CHf4N3 (Cmmm) was studied in MACE-MPA-0 (machine-learned potential), where its heat of formation equals -1.7 eV per atom. Within PET-OMat-S+D3(BJ) (machine-learned potential), S2SeY2 (P-3m1) is found to have a heat of formation of -1.7 eV per atom. Ba2CoWO6 (Fm-3m) (+0.75% biaxial strain in the (001) plane) was studied in DFT (PBEsol), where its magnetic moment equals 0.3 μ_B/atom. As measured, unstrained Ba2CoWO6 (Fm-3m) has a saturation moment per atom of 0.21 μB (in a saturating field, 1.6 K, pulsed-field magnetization). CoCu intermetallic (P63/mmc) was studied in MEAM (force field), where its mean atomic volume equals 12 Å^3/atom.